First-principles data

According to PET-OMAD-S (machine-learned potential), cubic Ag3Ge (No. 221) has a longitudinal speed of sound in a polycrystal of 3.618 km/s, a transverse speed of sound in a polycrystal of 1.486 km/s and an elastic Debye temperature of 195.3 K.

At the PBEsol level, monoclinic LiNaSe4SiZn (No. 7) shows a mean electron mass of 0.27 electron masses.

According to PBEsol, monoclinic In3N4Ti (No. 6) has an elastic Debye temperature of 348.8 K.

According to vdW-DF3-opt2, trigonal O2Si (No. 164) has a lowest optical phonon at the zone centre (negative if imaginary) of 541.5 cm⁻¹.

According to PET-OMat-S (machine-learned potential), LaAlS2 (Pmn21) has an energy of formation of -1.46 eV per atom.

According to LDA, tetragonal ordered Ba0.25Ca0.75Se (No. 123) has an energy of formation of -2.01 eV per atom.

According to PBEsol, orthorhombic GeHf2O8Pb (No. 35) has a transverse speed of sound in a polycrystal of 3.208 km/s and an elastic Debye temperature of 465.0 K.

At the HSEsol level, cubic Co4NbRh (No. 216) shows a theoretical band gap of 0.00 eV.

At the AM05 level, monoclinic FLaO3Se (No. 11) shows a theoretical band gap of 4.39 eV.

According to r2SCAN+D3(BJ), monoclinic NiPtTe4 (No. 10) has a lattice constant a of 5.263 Å, a lattice constant b of 3.943 Å, a lattice constant c of 6.844 Å, a density of 8.935 g/cm³, a mean distance to the nearest neighbour of 2.615 Å and a mean distance from Pt to its 6 nearest neighbours of 2.682 Å.

According to PBEsol, HgTl2PbBr4 (C2/m) (-2.25% biaxial strain in the (010) plane) has a lowest optical phonon at the zone centre (negative if imaginary) of 14.98 cm⁻¹, a mean electronic relative permittivity of 6.585 and a long-wavelength refractive index (mean over directions) of 2.566.

According to HSE06, In2GaAl2As5 (I-4m2) (on the lattice of In2GaAl2P5) has a theoretical band gap of 1.86 eV.

At the PBEsol level, Fr2KTl3Cl6 (Amm2) shows a lowest optical phonon at the zone centre (negative if imaginary) of -36.48 cm⁻¹, a mean electronic relative permittivity of 3.337 and a long-wavelength refractive index (mean over directions) of 1.827.

At the r²SCAN level, cubic ordered Hf0.25Zr0.75Zn (No. 229) shows a lowest optical phonon at the zone centre (negative if imaginary) of 65.01 cm⁻¹.

According to LDA, hexagonal Cu3Rh (No. 187) has a density of states within about 0.2 eV of the Fermi level of 0.679 states/eV per atom and a mean Fermi velocity of 4.545 10⁵ m/s.

According to LDA, perovskite F3KZn (No. 221) (at 20 GPa) has a volume of 10.8 Å³ per atom. Experimentally, F3KZn (Pm-3m) at ambient pressure has a volume of 13.29 Å³/atom (diffraction).